Calculated properties

With LDA, we obtain for tetragonal AgCuSc2Se4 (space group I-4) (4 GPa) a calculated band gap of 1.16 eV.

Calculations on tetragonal Au2ZnSiO4 (space group I-4) with HSEsol (remark: doubtful) yield a calculated band gap of 0.37 eV.

Calculations on tetragonal Ti2Ag (space group I4/mmm) with HISS yield a calculated band gap of 0.00 eV.

Calculations on monoclinic Cr4Al (space group C2/m) with HISS yield a calculated band gap of 0.00 eV.

With HSE06, we obtain for rhombohedral PtSe (space group R3m) (+3% (0001) biaxial strain) a calculated band gap of 0.00 eV.

Calculations on trigonal RhCu2Al3 (space group P-3m1) with r2SCAN+SOC yield a calculated band gap of 0.00 eV.

With HISS, we obtain for orthorhombic LaScGa2 (space group Cmmm) a calculated band gap of 0.00 eV.

With HSE06, we obtain for orthorhombic La2Pd2Si (space group Immm) a calculated band gap of 0.00 eV.

Calculations on triclinic InAu2AsS4 (space group P1) (6 GPa) with r2SCAN yield a calculated band gap of 0.79 eV.

Calculations on tetragonal PtRhCuAl3 (space group I4/mmm) with HSE06 yield a calculated band gap of 0.00 eV.

Calculations on tetragonal YSc2InN (space group P4/mmm) with HSE12 yield a calculated band gap of 0.00 eV.

With BEEF-vdW, we obtain for Hf3ZrS8 (space group P-3m1) a calculated band gap of 1.27 eV.

With HSE12s, we obtain for monoclinic WAlS4 (space group C2/m) a calculated band gap of 0.55 eV.

Calculations on tetragonal PtTiCuAl (space group P42/mmc) with HSE06 yield a calculated band gap of 0.00 eV.

Calculations on ZrTiO4 (space group I41md) with PBEsol yield a calculated band gap of 2.37 eV. Experimentally, ZrTiO4 (alloy, Pbcn) has a band gap of 3.65 eV (diffuse reflectance at room temperature).

Calculations on monoclinic TeSbI (space group P21/m) with DD-PBE0 yield a calculated band gap of 1.29 eV. In the lab, TeSbI (phase not stated) shows an optical gap of 1.25 eV (along c, E parallel to c).